compound	symmetry	case	theory	minimum direct band gap Eg (G0W0 on r2SCAN) [eV]	direct QP gap minus fundamental QP gap (G_0W_0 from r2SCAN) [eV]	experiment
Ba₃GaN₃	#176	start: r²SCAN	G0W0 from r²SCAN	1.12	0.10	-
FeSi-type ruthenium monosilicide	-	start: r²SCAN	G0W0 from r²SCAN	0.56	0.12	band gap 0.31 eV (activated resistivity)